MoSn₃S₆Se₂ in C2/m | HSE06 | calculated Eg 0.00 eV
Sr₂Au₄ZnAgAl₄ in C2/m | BEEF-vdW | DOS within ~0.4 eV of EF 0.357 states/eV per atom
ordered Ga₀.₈Al₀.₂P₀.₈As₀.₂ in I4̄m2 | PBEsol | calculated Eg 1.32 eV
ScRhCu₄ in F4̄3m | HSE06 | calculated Eg 0.00 eV
Cu₂HgSnSTe₃ in Cm | PBEsol (remark: without LO-TO splitting) | ω_max(Γ) 288 cm^-1
NaZn₂GaO₄ in I4̄2m, +2% biaxial strain in the (110) plane | LDA | cell volume per atom 12.0 Å³ per atom
GeSiC in P3m1, -2% uniaxial strain along [0001] | HSE06 | calculated Eg 0.00 eV
InAlSe₃ in Cc | HSE06 | formation enthalpy -0.82 eV atom⁻¹
CdO in Pm-3m | SevenNet-0 (machine-learned potential) | formation enthalpy -0.63 eV atom⁻¹ [observed: CdO (monteponite, Fm-3m): formation enthalpy = -61.7 kcal/mol (298 K)]
ordered BaS₀.₂₅Se₀.₇₅ in Cmmm, +1.2% biaxial strain in the (100) plane | PBEsol (remark: without LO-TO splitting) | ω_max(Γ) 172 cm^-1
BaCaGa in P4/nmm | r2SCAN | cell volume per atom 36.0 Å³ per atom
ordered In₂.₅Al₀.₅N₂As in P3m1 | r2SCAN | formation enthalpy -0.14 eV atom⁻¹
ordered Ga₀.₆Al₀.₄Bi in C2 | HSE06 | calculated Eg 0.00 eV
MgGeO₃ in R32 | GW (G0W0 from r2SCAN) | calculated Eg 5.77 eV [observed: MgGeO3 (Pbca): optical gap = 5.68 eV (polycrystal, 295 K, diffuse reflectance)]
NbC in Cmcm, on the lattice of NbB | r2SCAN | DOS within ~0.2 eV of EF 0.538 states/eV per atom | avg. Fermi velocity vF 5.888 10⁵ m/s
LiAgGa₂S₄ in I4̄2m | WC | cell volume per atom 20.5 Å³ per atom
ordered Hg₀.₈Zn₀.₂Se₀.₄Te₀.₆ in R3m | Stillinger-Weber (force field) | bulk modulus B 48 GPa
trigonal FeGa₂S₄ | rVV10+SOC | calculated Eg 0.66 eV
Zr₂RhZn in Fm3̄m | HSE06 | DOS within ~0.2 eV of EF 0.780 states/eV per atom | avg. Fermi velocity vF 4.063 10⁵ m/s | G_VRH 15.37 GPa | E_VRH 44.50 GPa | elastic modulus C11 184.8 GPa | elastic modulus C12 120.0 GPa
MnCo4Ga3 in R-3m | PBEsol+SOC | calculated Eg 0.00 eV
rock-salt SnSe, +2.4% uniaxial strain along [110] | HSE06 | cell volume per atom 27.3 Å³ per atom [observed: unstrained SnSe (Fm-3m): volume = 27.27 Å³/atom (diffraction)]
NaAgSe in Cmme | PBEsol | electron band mass 0.37 mₑ
Mn₄Rh₄BiSb₃ in P4̄3m | WC | DOS within ~0.4 eV of EF 0.647 states/eV per atom | spin polarization near the Fermi level 16.30 % | largest local spin magnetic moment μ_spin 3.474 μB
HfNb₂Mo in Immm | PBEsol | electron-phonon resistivity at 300 K 19.2 μΩ·cm
TmBi₂Se₄Br in P4/mmm | HSE06 | calculated Eg 0.00 eV
ordered Na₀.₅Li₀.₅O in P6₃/mmc | r2SCAN | low-frequency dielectric constant 5.8
RbKNaTaSe4 in I-4 | MACE-MPA-0 (machine-learned potential) | highest Γ-point phonon frequency of the simulation cell 264.2 cm^-1
Ta3VC4 in Pm-3m | RPA@r2SCAN | formation enthalpy -0.65 eV atom⁻¹
Ti3MoAl2 in P-3m1 | PBEsol (remark: without LO-TO splitting) | ω_max(Γ) 375 cm^-1
ZrW2O8 in C2/m | rVV10 | frequency of the lowest Γ-point optical mode (negative values denote imaginary frequencies) 27.66 cm^-1
NaLaVO₄ in P4/nmm | PBEsol+SOC (remark: not the ground state) | DOS within ~0.4 eV of EF 0.429 states/eV per atom | largest local spin magnetic moment μ_spin 0.740 μB | maximum magnitude of the site-projected orbital moment 0.041 μB
CaMg₇ in P6̄m2 | HSE06 | DOS within ~0.4 eV of EF 0.401 states/eV per atom